First-principles data

- thortveitite-type As<sub>2</sub>Cd<sub>2</sub>O<sub>7</sub> [C2/m]: DFT-PBEsol cell length a 6.983 Å, unit cell dimension b 9.097 Å, cell parameter along the c axis 4.906 Å, crystal density 5.293 g/cm³, ⟨d<sub>NN</sub>⟩ 1.800 Å, β (conventional cell) 101.6 degrees [experiment: a = 6.945, b = 9.037, c = 4.853 Å (X-ray diffraction, on the paper's own axes)]
- MgNi(110) [Pm-3m], 8.5-Å-thick slab: r²SCAN+rVV10 average DOS within approximately ±0.2 eV of the Fermi level 0.477 states/eV per atom
- CGeSiSn [P3m1]: DFT (LDA) average DOS within approximately ±0.4 eV of the Fermi level 0.062 states/eV per atom
- ilmenite-type MgO<sub>3</sub>Si(11-20), 9.4-Å-thick slab: DFT (LDA) computed direct band gap 3.744 eV [experiment: bulk MgO3Si (enstatite, Pbca): band gap = 8.8 eV (300 K, normal-incidence specular reflectance)]
- zinc-blende AlAs [F-43m], (110) surface, 6.0 Å film: r²SCAN+D3(BJ) ionization potential (IP) 5.60 eV [experiment: AlAs (F-43m): ionisation energy = 6 eV]
- Al<sub>2</sub>B<sub>3</sub>P<sub>5</sub>(010) [Cm], 5.1-Å-thick slab: DFT-PBEsol ionization potential (IP) 5.09 eV
- InNi<sub>2</sub>Sb [Pmn2<sub>1</sub>]: DFT-PBEsol cell length a 3.843 Å, unit cell dimension b 6.098 Å, cell parameter along the c axis 5.477 Å, crystal density 9.159 g/cm³, ⟨d<sub>NN</sub>⟩ 2.560 Å, closest atom–atom distance 2.511 Å
- ordered In<sub>0.25</sub>Ga<sub>0.5</sub>Al<sub>0.25</sub>Sb [Cm]: DFT-PBEsol (remark: doubtful: it includes the strain energy of another functional's geometry) formation enthalpy -0.10 eV/atom
- MoSeTe [Pnma]: r²SCAN+D3(BJ)-ATM m<sub>h</sub>* (harmonic average over directions) 1.241 m_0
- ordered Hf<sub>0.5</sub>Ti<sub>0.5</sub>SeTe [P3m1], Sn atom occupying a Ti lattice site, substitution level 1/4: r²SCAN+D3(BJ) average DOS within approximately ±0.4 eV of the Fermi level 0.236 states/eV per atom
- In3Ga3Se4Te2 [Cm]: PBE+D3(BJ) mean interlayer distance 8.245 Å
- Mg<sub>2</sub>Sc [P6<sub>3</sub>/mmc], Li atom occupying a Mg lattice site, substitution level 1/16: DFT-r2SCAN average DOS within approximately ±0.4 eV of the Fermi level 0.980 states/eV per atom
- Si3C2Ge [C2]: DFT (LDA) computed occupied-unoccupied gap 0.000 eV
- ordered Sc<sub>0.5</sub>Al<sub>0.5</sub>N [Cm], Si atom occupying an Al lattice site (site 1 of 2), substitution level 1/9: DFT-r2SCAN cell length a 5.893 Å, unit cell dimension b 10.15 Å, cell parameter along the c axis 4.782 Å, average of the 4 shortest interatomic distances from the doping site 1.751 Å, ΔV/V (per-atom volumes) -1.643 %
- ordered Cd<sub>0.5</sub>Zn<sub>0.5</sub>S(11-20) [P3m1], 8.0-Å-thick slab: DFT-PBEsol (remark: doubtful: it includes the strain energy of another functional's geometry) surface formation energy 0.36 J/m2
- CuPt-ordered Ga<sub>0.5</sub>Al<sub>0.5</sub>As(11-20) [R3m], 6.0-Å-thick slab: DFT (LDA) conduction band minimum below the vacuum level 5.08 eV